Computed values

t-tellurium was studied in DFT (PBEsol), where its calculated bandgap equals 0.00 eV. As measured, it has a band gap of 0.33 eV (0 K).

Within DFT (r2SCAN), chalcopyrite cadmium germanium diphosphide [I-42d] (geometry optimized at the r²SCAN-D4 level) is found to have an electronic dielectric constant of 10.7. In the lab, it shows an electronic permittivity of 9.85 (chalcopyrite).

ZrIr [Pm-3m] was studied in RPBE, where its net spin moment equals 0.00 μB per atom.

cubic Laves phase GdRh2 was studied in r2SCAN+D3, where its atomic volume equals 17.5 A^3/atom.

gamma′-tetrairon mononitride [Pm-3m] was studied in BLYP, where its spin moment of iron equals 2.96 μB. When it is measured, the ordered moment is 3 μB (for Fe, corner site).

RbCu2VS4 [Ama2] was studied in B3LYP, where its calculated min. direct gap equals 2.60 eV. Experiment gives RbCu2VS4 (Ama2) a band gap of 1.45 eV (optical measurement).

olivine lithium nickel phosphate was studied in BEEF-vdW (remark: in its own antiferromagnetic order), where its net spin moment equals 0.00 μB per atom.

OsGe2 (osmium digermanide) [C2/m] was studied in DFT (r2SCAN), where its unit-cell edge length a equals 8.995 Å, its lattice parameter b equals 3.112 Å, its c-axis lattice parameter equals 7.711 Å and its β angle equals 119.20 degrees.

Ba3Gd2P4S16 [Pbcn] was studied in revPBE, where its unit-cell edge length a equals 19.825 Å, its lattice parameter b equals 10.633 Å and its c-axis lattice parameter equals 13.068 Å. Experimentally, Ba3Gd2P4S16 (Pbcn) has a = 19.127, b = 10.28, c = 12.648 Å (293 K, diffraction, on the paper's own axes).

Within r2SCAN0, Li2ZrF6 [P-31m] is found to have an atomic volume of 10.8 A^3/atom. In experiments on it, the volume is 11.09 Å³/atom (diffraction).

LaRh [Cmcm] was studied in RPBE, where its ΔH_f equals -0.72 eV/atom. Experiment gives it a formation enthalpy of -0.584 eV/atom (298 K, high temperature calorimetry).

Within revTPSS, C15 lanthanum dialuminide is found to have a B_0 of 72 GPa. Measurements on it find a bulk modulus of 69 GPa.

CuAl2-type Zr2Ni was studied in r2SCAN+rVV10, where its shear modulus of a randomly oriented polycrystal equals 18.6 GPa, its isotropic Young's modulus equals 53.1 GPa, its Poisson's ratio (polycrystalline average) equals 0.430, its elastic stiffness constant C11 equals 170 GPa, its elastic stiffness constant C12 equals 138 GPa and its elastic stiffness constant C13 equals 90.6 GPa. In experiments on it, the C11 is 159 GPa (CuAl2 (C16) type), the C12 is 128.2 GPa (single crystal, 293 K) and the C13 is 85.7 GPa (single crystal, 293 K). In experiments on Zr2Ni (I4/mcm), the Young's modulus is 76.82 GPa (polycrystal, film, nanoindentation).

Within HSE06+D3, Sc2Co [I4/mcm] is found to have a ΔH_f of -0.10 eV/atom. When it is measured, the formation enthalpy is -80.09 kJ/mol (powder, direct synthesis calorimetry).

Within optB86b-vdW, rhombohedral bismuth iron oxide is found to have a unit-cell edge length a of 5.581 Å and a c-axis lattice parameter of 13.728 Å. Experiment gives BiFeO3 (R3c) a = 5.58, c = 13.867 Å (rhombohedrally distorted perovskite, bulk, hexagonal axes).

Within hybrid DFT (HSE06), Cs5P5Se12 [P-4] is found to have a calculated bandgap of 2.40 eV. When it is measured, the optical gap is 2.17 eV (approximate absorption edge).

Within r2SCAN0, ZrSe3 (zirconium triselenide) [P21/m] (using the r2SCAN-rVV10 relaxed structure) is found to have a calculated bandgap of 1.87 eV. As measured, it has an optical gap of 1.2 eV (ZrSe3 type, optical absorption).

Bi2CdS4 [C2/m] was studied in vdW-DF2, where its ΔH_f equals -0.49 eV/atom.

Si2ON2 (disilicon dinitride oxide) [Cmc21] was studied in revPBE+D3, where its atomic volume equals 11.7 A^3/atom. Experimentally, it has a volume of 11.82 Å³/atom (diffraction).

Within SCAN, 3C-SiC [F-43m] is found to have a unit-cell edge length a of 4.352 Å. When it is measured, a = 4.357 Å (3C).

orthorhombic LaGaO3 [Pnma] was studied in optB86b-vdW, where its B_0 equals 163 GPa. In the lab, it shows a bulk modulus of 172 GPa (isothermal equation of state from diffraction to 2.2 GPa).

Ba2CuTeO6 [C2/m] was studied in DFT (PBEsol), where its ΔH_f equals -1.87 eV/atom.

BaSrTi2O6 (BST 50/50) [Fm-3m] was studied in r2SCAN0, where its atomic volume equals 12.1 A^3/atom.

Within vdW-DF3-opt2, ZrS3 (zirconium trisulphide) [P21/m] is found to have a unit-cell edge length a of 5.120 Å, a lattice parameter b of 3.620 Å, a c-axis lattice parameter of 8.948 Å and a β angle of 97.14 degrees. In experiments on ZrS3 (P21/m), a = 5.111, b = 3.618, c = 8.973 Å (powder XRD at room temperature, on the paper's own axes).